Simulation summary

formula	symmetry	case	experiment	functional	remark	E_f [eV/atom]
hexagonal lanthanum oxysulphide	P-3m1, trigonal	-	formation enthalpy -3.573 eV/atom (powder, average of compiled experimental values)	PBEsol	-	-3.21
In4PSbAs2	Pmm2	-	-	PW91	doubtful: it includes the strain energy of another functional's geometry	-0.19
Ta3MoWC5	Imm2, orthorhombic	-	-	PBE	-	-0.33
FeB-type LaSi	Pnma	-	formation enthalpy -0.65 eV/atom (298 K)	PET-OMAD-S (machine-learned potential)	-	-0.78
Mn2HgS3	Imm2, orthorhombic	-	-	revPBE	doubtful: it includes the strain energy of another functional's geometry	-0.55
Tl2O	R-3m	sheet, 1 layer	-	PBE+D3	doubtful: it includes the strain energy of another functional's geometry	-0.52
VPBr	P3m1, trigonal	-	-	optB88-vdW	doubtful: it includes the strain energy of another functional's geometry	-0.57
hexagonal Mg2Ni	-	-	formation enthalpy -51.9 kJ/mol	r²SCAN	doubtful: it includes the strain energy of another functional's geometry	-0.12
SnSi2Ge3	Pmn21	-	-	PET-OMAD-S (machine-learned potential)	-	0.05
TlGaTe2 (thallium gallium ditelluride)	I4/mcm, tetragonal	-	-	LDA	doubtful: it includes the strain energy of another functional's geometry	-0.28
ordered Hf0.2Ti0.8N	I4/m, tetragonal	-	-	BLYP	doubtful: it includes the strain energy of another functional's geometry	-1.63
Sn2TeSSe2	P2/m	sheet, 1 layer	-	PET-OMat-S+D3(BJ) (machine-learned potential)	-	-0.23
Ir4Ni4Ge3Si5	Pm	-	-	r²SCAN	-	-0.50
rock-salt HfN	Fm-3m	-	formation enthalpy -88.2 kcal/mol (B1, 298 K)	PBEsol	-	-1.95
TiMo	Cmmm	-	-	PBEsol	-	-0.09
ordered Hf0.25Zr0.5Ti0.25Si	Pm, monoclinic	-	-	r²SCAN	-	-0.89